First-principles data

When cuprite copper(I) oxide (biaxially strained by +1.2% in the (110) plane) is calculated with PBEsol (remark: without LO-TO splitting), the highest zone-center phonon frequency is 656 cm⁻¹. In the lab, unstrained Cu2O (Pn-3m) shows a highest zone-centre phonon of 79 meV (Γ4- (Γ15-) mode).
When AsI4Li (C2/m, #12) is calculated with PET-OMAD-S+D3(BJ) (machine-learned potential) (remark: without LO-TO splitting), the highest zone-center phonon frequency is 274 cm⁻¹.
We ran PBEsol on Pb2ZrTiO6 (PZT 50/50) (P4mm, #99) ((001) biaxial strain, ε_∥ = +2.4%, ε_⊥ = 0) (remark: without LO-TO splitting) and found that its highest zone-center phonon frequency is 785 cm⁻¹.
We ran PET-OMat-S+D3(BJ) (machine-learned potential) on Sb4SeTe5 (Cm, #8) (remark: without LO-TO splitting) and found that its highest zone-center phonon frequency is 182 cm⁻¹.
When CdF2 (cadmium(II) fluoride) (P6_222, #180) is calculated with PBEsol (remark: without LO-TO splitting), the highest zone-center phonon frequency is 546 cm⁻¹. In the lab, CdF2 (Fm-3m) shows a highest zone-centre phonon of 315 cm⁻¹ (300 K, Raman scattering).
When CoCuTi2 (P4mm, #99) is calculated with PBEsol (remark: without LO-TO splitting), the highest zone-center phonon frequency is 287 cm⁻¹.
When BaN2Si (R3m, #160) (fixed PbSiN2 cell) is calculated with PET-MAD-S 1.6+D3(BJ) (machine-learned potential) (remark: without LO-TO splitting), the highest zone-center phonon frequency is 1040 cm⁻¹.
We ran PBE on AsGa4P3 (Amm2, #38) (at p = 1.5 GPa) (remark: without LO-TO splitting) and found that its highest zone-center phonon frequency is 352 cm⁻¹.